DFT results

With RPBE+D3, we obtain for MgZn2O3 (space group I-4m2, tetragonal) (+1.5% [001] uniaxial strain) a volume per atom of 12.4 A^3/atom.
Calculations on diamond-cubic Ge (space group Fd-3m, cubic) (+0.75% biaxial strain parallel to (001)) with Tersoff (force field) yield a volume per atom of 22.9 A^3/atom. Measurements on unstrained Ge (Fd-3m) find a volume of 22.64 Å³/atom (298 K, diffraction).
Calculations on MgZnO2 (space group P-6m2) (-2% biaxial strain in the (0001) plane) with optB88-vdW yield a volume per atom of 11.3 A^3/atom.
Calculations on HfPt2Sn (space group Fm-3m, cubic) with MACE-MPA-0 (machine-learned potential) yield a volume per atom of 18.5 A^3/atom.
Calculations on face-centered cubic Pd (-1.2% [001] uniaxial strain) with MEAM (force field) yield a volume per atom of 14.7 A^3/atom. Experiment gives unstrained Pd (Fm-3m) a volume of 14.71 Å³/atom (diffraction).
With DFT (PBEsol), we obtain for MoP (space group P-6m2, hexagonal) (at a pressure of 4 GPa) a volume per atom of 13.9 A^3/atom. Measurements on MoP (P-6m2) at ambient pressure find a volume of 14.35 Å³/atom (diffraction).
Calculations on rock-salt ScS with PET-MAD-S 1.6 (machine-learned potential) yield a volume per atom of 17.7 A^3/atom. Experimentally, it has a volume of 17.23 Å³/atom (diffraction).
With SevenNet-0 (machine-learned potential), we obtain for rock-salt NbC (space group Fm-3m) (+1.5% uniaxial strain along [001]) a volume per atom of 11.5 A^3/atom. Measurements on unstrained NbC (Fm-3m) find a volume of 11.16 Å³/atom (diffraction).
Calculations on face-centered cubic Pt (-1.2% biaxial strain parallel to (001)) with GFN1-xTB (tight binding) yield a volume per atom of 17.2 A^3/atom. As measured, unstrained Pt (Fm-3m) has a volume of 15.08 Å³/atom (diffraction).
Calculations on InAl2PAs2 (space group I-4m2, tetragonal) (+1.5% biaxial strain parallel to (001)) with PBEsol+D3(BJ) yield a volume per atom of 23.3 A^3/atom.
Calculations on rock-salt HfN with r2SCAN meta-GGA yield a volume per atom of 11.5 A^3/atom. Experimentally, it has a volume of 11.53 Å³/atom (diffraction).
With revPBE, we obtain for NbV (space group Pm-3m, cubic) a volume per atom of 16.2 A^3/atom.
Calculations on Zr2NbCN2 (space group P-3m1, trigonal) with r2SCAN meta-GGA yield a volume per atom of 11.9 A^3/atom.
With DFT (PBE), we obtain for IrAu (space group P-6m2) a volume per atom of 16.1 A^3/atom.
Calculations on ordered Cd0.5Zn0.5S (space group P-4m2, tetragonal) with RPBE yield a volume per atom of 23.8 A^3/atom.
With DFT-LDA, we obtain for ordered Ga0.5Al0.5Sb (space group P-4m2, tetragonal) (+2.25% biaxial strain parallel to (001)) a volume per atom of 28.7 A^3/atom.
With DFT-LDA, we obtain for w-BN (space group P63mc) a volume per atom of 5.8 A^3/atom. When BN (F-43m) is measured, the volume is 5.91 Å³/atom (diffraction).
With DFT (PBEsol), we obtain for MgAgBi (space group F-43m, cubic) a volume per atom of 24.3 A^3/atom.
With DFT (PBEsol), we obtain for L12 Au3Cu a volume per atom of 15.7 A^3/atom. Measurements on it find a volume of 15.76 Å³/atom (diffraction).
Calculations on ZB GaAs (-0.5% [110] uniaxial strain) with DFT (PBEsol) yield a volume per atom of 22.7 A^3/atom. As measured, unstrained GaAs (F-43m) has a volume of 22.59 Å³/atom (diffraction).
Calculations on alpha-Sn with DFT (PBE) yield a volume per atom of 36.5 A^3/atom. In experiments on Sn (Fd-3m), the volume is 34.19 Å³/atom (diffraction).
With DFT (PBEsol), we obtain for rorisite (CaFCl) (space group P4/nmm) (at 2 GPa) a volume per atom of 16.1 A^3/atom. In experiments on CaFCl (P4/nmm) at ambient pressure, the volume is 17.23 Å³/atom (diffraction).
Calculations on Hf3SnO8 (space group Immm) with DFT (PBEsol) yield a volume per atom of 12.3 A^3/atom.
With r2SCAN meta-GGA, we obtain for B2 TiRu (space group Pm-3m, cubic) a volume per atom of 14.4 A^3/atom. Measurements on TiRu (Pm-3m) find a volume of 14.42 Å³/atom (diffraction).
With DFT-LDA, we obtain for B4Sb3P (space group P-43m) a volume per atom of 15.7 A^3/atom.
Calculations on D022-TiGa3 (space group I4/mmm) (+1% biaxial strain in the (001) plane) with DFT (PBEsol) yield a volume per atom of 15.4 A^3/atom. Experimentally, unstrained TiGa3 (I4/mmm) has a volume of 15.75 Å³/atom (diffraction).
With PET-OMat-S (machine-learned potential), we obtain for zinc-blende BP a volume per atom of 11.7 A^3/atom. When it is measured, the volume is 11.77 Å³/atom (diffraction).
Calculations on γ-TiAl (at a pressure of 6 GPa) with vdW-DF-cx yield a volume per atom of 15.2 A^3/atom.
Calculations on HfNb3N4 (space group P-6m2, hexagonal) with PET-MAD-S 1.6 (machine-learned potential) yield a volume per atom of 10.9 A^3/atom.
With PET-MAD-S 1.6 (machine-learned potential), we obtain for VFeSb (space group F-43m) (at 4 GPa) a volume per atom of 15.5 A^3/atom.
With PW91, we obtain for 2H-Si a volume per atom of 20.8 A^3/atom. In the lab, Si (Fd-3m) shows a volume of 20.02 Å³/atom (298 K, diffraction).
With optB86b-vdW, we obtain for Rh (space group Fm-3m) a volume per atom of 13.8 A^3/atom. In the lab, it shows a volume of 13.75 Å³/atom (diffraction).